Formula & Space group & Case & Functional & Remark & Calculated band gap E$_g$ [eV] & observed \\
\hline
WTiCN & I4$_1$md & - & vdW-DF2 & - & 0.00 & - \\
PdGe (palladium monogermanide) & P4/nmm & - & HSE & - & 0.00 & - \\
Rb$_2$Mg$_2$AsBi & P4mm & - & MN15 & - & 1.92 & - \\
GaAuS$_2$ & R$\bar{3}$m & - & HSE & - & 1.54 & - \\
ZnCdTl$_2$F$_6$ & P4/mmm & under 8 GPa & HSE & - & 5.04 & - \\
ordered Ta$_{0.25}$Nb$_{0.75}$Mo & Pmmm & under uniaxial strain of +1.6% in the [010] direction & HSE & - & 0.00 & - \\
In2AlN3 & P3m1 & -3% biaxial strain in the (0001) plane & GGA-PBEsol & - & 0.20 & - \\
PbGe2SSeTe & I4mm & - & r²SCAN & - & 0.63 & - \\
ZrHfPt & P4/nmm & - & r²SCAN & - & 0.00 & - \\
CrPt2Ni & P4/mmm & - & HSE & - & 0.00 & - \\
CuYOS & P4/nmm & - & HSE & - & 2.92 & - \\
Ag$_7$Ir & Fm$\bar{3}$m & - & r²SCAN & - & 0.00 & - \\
Hf2ZrGa3Al6 & Fmmm & - & HISS & - & 0.00 & - \\
BaAl$_2$O$_4$ (barium aluminate) & Ama2 & under biaxial strain of -1% in the (001) plane & r²SCAN & - & 4.55 & unstrained BaAl2O4 (P63): band gap = 5.8 eV (approximate) \\
Al3P2As & P3m1 & +0.75% biaxial strain in the (0001) plane & HSE & - & 2.10 & - \\
Ga4C2SSe & I-4 & on the lattice of Al4C2SSe & r²SCAN & - & 1.72 & - \\
half-Heusler NiLuSb & F$\bar{4}$3m & - & mBJ & - & 0.21 & - \\
wolframite-type NiMoO4 & P2/c & +2.4% uniaxial strain along [100] & r2SCAN+rVV10 & not the ground state & 1.57 & unstrained NiMoO4 (P2/c): band gap = 1.7 eV (polycrystal, 295 K, optical reflectance edge) \\
NaYS$_2$ (sodium yttrium sulfide) & P$\bar{3}$m1 & - & sX-LDA & - & 2.75 & NaYS2 (R-3m): optical gap = 4.01 eV (at room temperature, from photoluminescence excitation spectra, on an Eu-doped single crystal) \\
Cr$_4$MnCaSe$_8$ & F$\bar{4}$3m & under uniaxial strain of +1% in the [111] direction & HISS & - & 1.59 & - \\
La$_2$MgO$_4$ & Cmce & - & HSE & - & 4.86 & - \\
SrCaICl$_3$ & R3m & - & r²SCAN & - & 4.92 & - \\
RuCu8 & I4/mmm & at 9 GPa & HISS & - & 0.00 & - \\
ZnCuLa$_2$ & R3m & - & rVV10+SOC & - & 0.00 & - \\